Simulation summary

Task: estimate the HSE12 result for Cu$_{2}$LiSbS$_{4}$ (space group I$\bar{4}$2m) (remark: without LO-TO splitting).
Answer: highest optical phonon frequency at Γ 374 cm-1

Q: What does HISS give for SrAg2PbGe (space group Imm2) (on the lattice of SrAg2GaGe)?
A: The electronic density of states near the Fermi level (within about 0.2 eV) is 0.236 states/eV per atom.

Task: estimate the HISS result for NiCuCa$_{2}$Ge$_{2}$ (space group P$\bar{4}$m2).
Answer: cell volume per atom 20 Å³ per atom

Q: What does rVV10 give for ZnN2F2 (space group C2/m) (at 0.5 GPa)?
A: The a is 5.571 Å, the b lattice parameter is 3.214 Å, the ρ$_{calc}$ is 3.166 g/cm3, the ⟨d$_{NN}$⟩ is 1.695 Å, the shortest F–X distance (X in the first shell) is 2.088 Å and the first-shell F bond distance (max.) is 2.090 Å.

Task: estimate the LDA result for MgCa$_{4}$Te$_{5}$ (space group Immm) (+2% biaxial strain in the (001) plane).
Answer: cell volume per atom 30 Å³ per atom

Task: estimate the LDA result for Li3Ti3Ir3Sn2Si (space group Imm2).
Answer: formation enthalpy -0.8 eV/atom

Q: What does MS2 give for HfZn$_{2}$O$_{4}$ (space group Cmmm) (remark: doubtful)?
A: The m$_{h}$* (harmonic average over directions) is 1.699 m_0.

Q: What does EAM (force field) give for CoCu8 (space group I4/mmm)?
A: The cell volume per atom is 12 Å³ per atom.

Task: estimate the rSCAN result for ordered Pt$_{5}$In$_{0.5}$Ga$_{0.5}$ (space group C2/m) (remark: doubtful: it includes the strain energy of another functional's geometry).
Answer: formation enthalpy -0.3 eV/atom

Q: What does HSE06 give for YScAl2N4 (space group C2/m) (+4.5% biaxial strain in the (001) plane)?
A: The theoretical VBM–CBM gap is 1.8 eV.

Task: estimate the PBEsol result for NbIrGa (space group P-62m).
Answer: cell volume per atom 15 Å³ per atom

Task: estimate the HSE06 result for MoIrGe (space group F-43m).
Answer: lowest zone-centre optic mode frequency (negative when imaginary) 206.5 cm-1

Task: estimate the PET-MAD-S 1.6 (machine-learned potential) result for Si4GeSn3 (space group Cmm2).
Answer: B$_{0}$ 62 GPa

Task: estimate the r2SCAN result for beta-ZrSi (space group Cmcm) (+1.2% uniaxial strain along [010]).
Answer: cell volume per atom 18 Å³ per atom
As measured, unstrained ZrSi (Cmcm) has a volume of 17.49 Å³/atom (diffraction).

Q: What does PBEsol give for BaSr2As2 (space group P-3m1)?
A: The theoretical minimum direct energy gap is 1.399 eV.

Q: What does HSEsol give for GaHg$_{2}$AgTe$_{4}$ (space group I$\bar{4}$2m) (+1.2% biaxial strain in the (001) plane)?
A: The theoretical minimum direct energy gap is 0.537 eV, the E$_{strained}$ − E$_{unstrained}$ is 1.342 meV atom⁻¹ and the mean biaxial stress (tension positive) is 0.563 GPa.